| Compound | Space group | System | Theory | Result | experimental value |
|---|---|---|---|---|---|
| SrRuO3 | I4/mcm | - | PBEsol+SOC | density of states within about 0.4 eV of the Fermi level 0.561 states/eV per atom; largest spin moment on one atom 1.146 μB; largest orbital moment on one atom, in size 0.005 μB | SrRuO3 (Pnma): ordered moment = 1.4 μB (for Ru, at a low temperature, by neutron diffraction, on a powder) |
| 4H-Ag | P6_3/mmc, No. 194 | - | r²SCAN | density of states within about 0.4 eV of the Fermi level 0.278 states/eV per atom | - |
| LuAlNb2O8 | P1 | Hf substituting for Nb (6-fold site), 1 in 6 | HSE06 | lattice constant a 3.870 Å; lattice constant b 6.660 Å; lattice constant c 6.855 Å; mean distance from the doped site to its 6 nearest neighbours 2.096 Å; change in volume per atom 1.210 % | - |
| Ba3In2Ge2 | Immm | - | PBEsol | density of states within about 0.4 eV of the Fermi level 0.509 states/eV per atom | - |